Simulation summary

Crystal  Symmetry  System  experiment  Method  Remark  Result
BaLaZn2In2  P-3m1, trigonal  -  -  AM05  -  density of states within about 0.4 eV of the Fermi energy 0.510 states/eV per atom
chalcopyrite magnesium silicon phosphide  I-42d, tetragonal  +1% [110] uniaxial strain  -  DFT-PBEsol  without LO-TO splitting  highest Γ-point phonon frequency 480 cm-1
Sc2YAl2N5  R3m, rhombohedral  -  -  DFT-HSE06  -  Debye temperature (elastic) 826.4 K
PtNiSi  P3m1  +3.6% uniaxial strain along [1-100], other dimensions held  unstrained PtNiSi (P-62m): resistivity = 273 μΩ cm (polycrystal, 300 K, four-probe)  DFT-PBEsol  -  resistivity ρ at 300 K 12.3 micro-ohm cm
K2ZnSe2  Immm, orthorhombic  -  K2ZnSe2 (Ibam): band gap = 3.4 eV (powder, diffuse reflectance)  RS-DDH  -  calculated Eg 1.88 eV
titanium dioxide  P2_1/c, monoclinic  -  TiO2 (rutile, P42/mnm): highest zone-centre phonon = 826 cm⁻¹ (single crystal, B2g mode)  rigid-ion Morse (force field)  without LO-TO splitting  highest Γ-point phonon frequency 984 cm-1
ScAlTa2O8  Imm2, orthorhombic  -  -  r2SCAN+D3(BJ)  -  cell volume per atom 11.0 Å³/atom
ordered Ge0.5Si4.5C  Pmm2, orthorhombic  -  -  DFT-HSE06  -  formation energy 0.22 eV per atom